Calculated properties

Crystal & Symmetry & System & Method & Remark & Calculated bandgap energy [eV] & expt. \\
\hline
Ba3Cu4Sb4 & No. 12 & - & BEEF-vdW & - & 0.00 & - \\
silicon tetraiodide & No. 121 & - & N12-SX & - & 3.46 & - \\
NaGaCr2O8 & No. 12 & (100)-plane biaxial strain: +3.6% & r²SCAN0 & - & 4.50 & - \\
NaLi2InF6 & No. 146 & - & HSE06 & - & 7.67 & - \\
SnMoSe4 & No. 12 & - & rVV10 & - & 0.00 & - \\
YbCo2Ga2 & No. 139 & (001)-plane biaxial strain: -2% & HSE06 & - & 0.00 & - \\
Na2InBiI6 & No. 146 & - & HSE06 & - & 2.26 & - \\
C6H6Al2F2O4 & No. 2 & - & ωB97X & - & 9.50 & - \\
Y4SeO2 & No. 166 & (11-20)-plane biaxial strain: +0.5% & v2-sregTM & - & 0.00 & - \\
Sc2TaVO8 & No. 38 & - & DD-RSH-CAM & - & 6.39 & - \\
Mn3Pt & No. 221 & - & r2SCAN & not the ground state & 0.00 & Mn3Pt (cubic L1_2, Pm-3m): band gap 0 eV (metallic, no gap) \\
Sc2InSe & R3m & on the lattice of Sc2InS & HSE06 & - & 0.00 & - \\
NbNO2F6 & No. 12 & pressure: 1 GPa & HSE06+D3 & - & 6.07 & - \\
SmTeF & P4/nmm & - & PBEsol & - & 0.00 & - \\
Hf2ZrN2 & No. 160 & - & r²SCAN-L & - & 0.00 & - \\
SrLi2S2 & No. 141 & - & GW (G0W0 from r²SCAN) & - & 4.77 & - \\
CdSn2O2I2 & No. 12 & - & DD-r²SCANH & - & 2.69 & - \\
Fe2Pd9Bi & No. 139 & pressure: 5 GPa & r2SCAN & not the ground state & 0.00 & - \\
Ru6Al5Si & No. 65 & - & HSE06 & - & 0.00 & - \\
stannite copper zinc germanium selenide & - & (100)-plane biaxial strain: +2% & HSE06 & - & 0.78 & unstrained Cu2ZnGeSe4 (phase not stated): band gap 1.57 eV (300 K, direct, average or recommended value) \\
Cr2PdS6 & No. 162 & pressure: 2 GPa & PBEsol+DMFT & - & 0.00 & - \\
potassium oxide & No. 136 & - & WC & - & 0.77 & - \\
BN & F-43m & - & GW (G0W0 from PBE) & - & 6.10 & band gap 6.1 eV (cubic, single crystal, indirect, absorption onset, reflectance and transmittance) \\
WIrO4 & Cmmm & +0.5% biaxial strain in the (100) plane & LAK & - & 0.00 & - \\
iodine pentafluoride & No. 36 & - & DD-PBE0 & - & 9.38 & - \\
CdSn3O4 & No. 107 & pressure: 8 GPa & PBE0 & - & 1.37 & - \\
C14H8Se2 & No. 14 & +2% (100) biaxial strain, out-of-plane dimension fixed & evGW@r²SCAN & - & 4.70 & - \\
silver metasilicate & No. 19 & - & LDA & - & 0.67 & - \\
TiSCl & No. 12 & - & rev-vdW-DF2 & - & 0.00 & - \\
MnFe2Ga3 & No. 65 & - & r2SCAN & - & 0.00 & - \\
PbFCl & - & two-dimensional (2D) nanosheet & HSE03 & - & 4.34 & - \\
Pd4AuCuSn2 & No. 47 & - & HSE06 & - & 0.00 & - \\